open-framework elemental silicon (Si24) / EDIP (force field) / Hill shear modulus 25.68 GPa / Young's modulus (Voigt–Reuss–Hill average) 70.46 GPa / energy per atom referenced to the Ia-3 structure -48.37 meV atom⁻¹ / polycrystalline Poisson's ratio ν (Hill average) 0.372 / empirical Vickers hardness estimate 3.878 GPa / longitudinal sound velocity vl (polycrystalline) 7.764 km s⁻¹; vs experimental value: Si (Fd-3m): shear modulus 66.5 GPa, Poisson's ratio 0.28 (298 K), Knoop hardness 1100 kgf/mm², or 10.79 GPa (298 K); Si (diamond structure, Fd-3m): longitudinal speed of sound 8433 m/s; Si (phase not stated): Young's modulus 165 GPa (melt-infiltrated phase in SiC/SiC composite matrix, nanoindentation)
1T-zirconium(IV) selenide (space group P-3m1, #164) / r2SCAN+D3(BJ) / theoretical bandgap energy 0.60 eV; vs experimental value: band gap 1.1 eV (1T)
Sc2O2Te (space group I4/mmm) / PET-OMAD-S (machine-learned potential) / V/N 15.6 Å^3/atom
Ruddlesden–Popper Li2SrNb2O7 (space group I4/mmm, #139), (001) in-plane biaxial strain of -1% / DFT-PBE / V/N 12.0 Å^3/atom; vs experimental value: unstrained Li2SrNb2O7 (I4/mmm): volume 11.76 Å³/atom (diffraction)
α-lithium metaaluminate (space group R-3m, #166), (0001) in-plane biaxial strain of +0.5% / WC (remark: without LO-TO splitting) / ω_max(Γ) 718 cm^-1
RbBe2BO3F2 (space group R32, #155), external pressure of 5 GPa / DFT-PBEsol / theoretical bandgap energy 6.80 eV; vs experimental value: RbBe2BO3F2 (R32) at ambient pressure: optical gap 7.75 eV (UV absorption edge)
yttrium monoselenide (space group Fm-3m, #225), using the YTe cell parameters / DFT-PBEsol (remark: without LO-TO splitting) / ω_max(Γ) 134 cm^-1
CdZnSSe (space group P3m1, #156), (0001) in-plane biaxial strain of -0.75% / HSE06@PBE / theoretical bandgap energy 1.64 eV; vs experimental value: Cd0.5Zn0.5S0.5Se0.5 (wurtzite, P63mc): band gap 2.45 eV (film, 300 K, optical transmission)
GaAlN2 (space group R3m, #160), (11-20) in-plane biaxial strain of +3% / GW (G0W0 from PBEsol) / theoretical bandgap energy 3.45 eV
K3Cl2Br (space group P-3m1, #164), (0001) in-plane biaxial strain of -1% / DFT-PBE / V/N 29.6 Å^3/atom
GeBi2S2Te2 (space group R3m, #160) / rev-vdW-DF2 / enthalpy of formation -0.05 eV per atom
Sr2SnZrO6 (space group Fm-3m) / DFT-PBEsol / V/N 13.7 Å^3/atom